Formula; Symmetry; Case; measured; Theory; Remark; Computed band-gap energy [eV]
CsC2O2; C2/m; +1.2% uniaxial strain along [010]; -; HSE06 hybrid DFT; -; 4.2
scandium(III) sulfide (Sc2S3); R-3c, no. 167; -0.8% biaxial strain in the (11-20) plane; Sc2S3 (Fddd): optical gap = 2.53 eV (at an unstated temperature, by diffuse reflectance, on a powder); r²SCAN+rVV10; -; 1.8
HfMoS4; R3m; -; -; PBEsol+DMFT; -; 0.0
Pb4S3O; Pm, no. 6; -; -; HSE06 hybrid DFT; -; 0.6
YGa3; Pm-3m, no. 221; on the lattice of YAl3; -; optB88-vdW; -; 0.0
FrMgI3; P63/mmc, no. 194; -; -; HSE06 hybrid DFT; -; 4.1
Cu2GeSe2Te; Imm2; -; -; HSE06 hybrid DFT; doubtful; 0.5
InAl2NAs2; I-4m2, no. 119; +1% biaxial strain in the (001) plane; -; HSE06 hybrid DFT; -; 0.5
ScI3; R-3; +3% biaxial strain in the (0001) plane; -; DD-RSH-CAM; -; 4.0
calcium trisulfide (CaS3); Aea2, no. 41; -; -; HSE06 hybrid DFT; -; 2.0
CuZn2GaTe4; I-42m, no. 121; +1.6% biaxial strain in the (100) plane; -; HSE06 hybrid DFT; -; 1.6
Sr4SnTe5; I4/mmm; +1.5% uniaxial strain along [001]; -; HSE06 hybrid DFT; -; 1.2
IrN2; P21/c; -; -; HSE06 hybrid DFT; -; 1.2
Ti3VSi2; Cmmm, no. 65; -; -; HSE06 hybrid DFT; -; 0.0
PdPt2Sb2; R-3m; -; -; HSE06 hybrid DFT; -; 0.0
Fe2P-type Pd2Ge; -; +2% biaxial strain in the (0001) plane; -; HISS; -; 0.0
LiMgZrAu; F-43m, no. 216; -; -; r²SCANh; -; 0.8
InAlSb2; P3m1, no. 156; -2.25% biaxial strain in the (0001) plane; -; evGW0@r²SCAN; -; 1.1
Al2BAs3; P3m1, no. 156; +0.5% uniaxial strain along [0001]; -; N12; -; 0.5
GaAl2BN4; I-4, no. 82; at 6 GPa; -; TM; -; 3.1
InGaSSe; Cm; -; -; rVV10; -; 0.3
Hf5TiS6; P-62m, no. 189; +2% biaxial strain in the (0001) plane; -; DFT-LDA; -; 0.0
LaBiGa2O6; Imm2, no. 44; on the lattice of LaBiAl2O6; -; RS-DDH+SOC; -; 3.8
Ti4RuPd; P4/mmm, no. 123; -3% biaxial strain in the (001) plane, other dimensions held; -; HISS; -; 0.0